With PBEsol, we obtain for MgGeNAs in P3m1 a Debye characteristic temperature from elastic data of 357.1 K. With GFN1-xTB (tight binding), we obtain for 2H-indium arsenide a cell volume per atom of 28.1 A^3/atom. In experiments on InAs (F-43m), the volume is 27.79 Å³/atom (diffraction). With revTPSS, we obtain for hexagonal Ge2Bi2Te5 (-1.5% biaxial strain in the (0001) plane, other dimensions held) a calculated electronic band gap of 0.66 eV. With mBJ, we obtain for Pb2InNbO6 in Amm2 (+1% biaxial strain in the (100) plane) an electron effective mass of 0.98 m0. Calculations on ZnPbSSe in R3m with PET-OMAD-S (machine-learned potential) yield a cell volume per atom of 21.6 A^3/atom. Calculations on Chevrel-phase NaMo6Se8 (+2.4% biaxial strain in the (0001) plane, other dimensions held) with GFN1-xTB (tight binding) yield a calculated electronic band gap of 0.00 eV. With GW (G₀W₀@PBE), we obtain for 2H-SnS2 in P-3m1 (-2.4% biaxial strain in the (0001) plane) a calculated electronic band gap of 2.18 eV. In experiments on unstrained SnS2 (CdI2 type, P-3m1), the band gap is 2.22 eV (single crystal, 300 K, indirect, allowed transitions, optical absorption). Calculations on Ta2NbN3 in P-62m (at 4 GPa) with PBEsol yield a volumetric change of -1.190 %. With PET-OMat-S+D3(BJ) (machine-learned potential), we obtain for BiSbSTe2 in R3m a min. optical phonon freq. at Γ (imag. as negative) of 48.28 cm⁻¹. Calculations on simple cubic antimony (at 4 GPa) with PBE+D3(BJ) (remark: doubtful) yield a mean density of states in a window of roughly ±0.2 eV centred on EF of 0.446 states/eV per atom. With r2SCAN+rVV10, we obtain for MoBr6 in Im-3m an electron effective mass of 1.61 m0. Calculations on TiNbCu2 in Pmm2 (on the lattice of TiVCu2) with PBE yield a mean density of states in a window of roughly ±0.2 eV centred on EF of 0.663 states/eV per atom and an average electron speed at the Fermi level of 4.213 10⁵ m/s.